{"compound": "mohite (dicopper tin trisulfide)", "method": "GGA-PBEsol", "remark": "doubtful: it includes the strain energy of another functional's geometry", "formation energy from the elements [eV/atom]": -0.4, "measured": "formation enthalpy -0.4557 eV/atom (powder, measured enthalpy of 2CuS + SnS reaction)"}
{"compound": "Au2PbHfO4", "space_group": "P-3m1", "method": "r²SCAN", "formation energy from the elements [eV/atom]": -1.3}
{"compound": "NbW3", "space_group": "Cmmm", "method": "GGA-PBEsol", "formation energy from the elements [eV/atom]": 0.0}
{"compound": "VFePt3Ni3", "space_group": "P-4m2", "method": "GGA-PBE", "formation energy from the elements [eV/atom]": -0.3}
{"compound": "alpha-quartz-type GaAsO4", "space_group": "P3121", "method": "GGA-PBEsol", "formation energy from the elements [eV/atom]": -1.5, "measured": "formation enthalpy -240.6 kcal/mol (298 K)"}
{"compound": "AgCd2CCl", "space_group": "P4/mmm", "method": "GGA-PBE", "formation energy from the elements [eV/atom]": 0.3}
{"compound": "TiHfCN", "space_group": "R3m", "method": "DFT-LDA", "remark": "doubtful: it includes the strain energy of another functional's geometry", "formation energy from the elements [eV/atom]": -1.6}
{"compound": "Sn2GeSi5", "space_group": "P3m1", "method": "SevenNet-l3i5 (machine-learned potential)", "formation energy from the elements [eV/atom]": 0.2}
{"compound": "Al4Ga3As7", "space_group": "R3m", "system": "14% unlike-species pairs, R3m ordering", "method": "r²SCAN", "remark": "doubtful: it includes the strain energy of another functional's geometry", "formation energy from the elements [eV/atom]": -0.6}
{"compound": "BaCaMgTeO6", "space_group": "F-43m", "method": "GGA-PBEsol", "formation energy from the elements [eV/atom]": -2.4}
{"compound": "Ti3FeSi4", "space_group": "R3", "method": "PET-OMat-S (machine-learned potential)", "formation energy from the elements [eV/atom]": -0.5}
{"compound": "FePd3Co3Al", "space_group": "P-4m2", "method": "PET-OMat-S (machine-learned potential)", "formation energy from the elements [eV/atom]": -0.2}
{"compound": "Co3Ag3Sn2", "space_group": "Pmm2", "method": "GGA-PBEsol", "formation energy from the elements [eV/atom]": 0.2}
{"compound": "CaSnF4", "space_group": "R-3m", "method": "GGA-PBEsol", "formation energy from the elements [eV/atom]": -3.0}
{"compound": "Pb2NbSnO6", "space_group": "Fm-3m", "method": "MACE-MPA-0 (machine-learned potential)", "formation energy from the elements [eV/atom]": -1.8}
{"compound": "CaYCr2O6", "space_group": "Pmn2_1", "method": "PBE+U", "formation energy from the elements [eV/atom]": -2.9}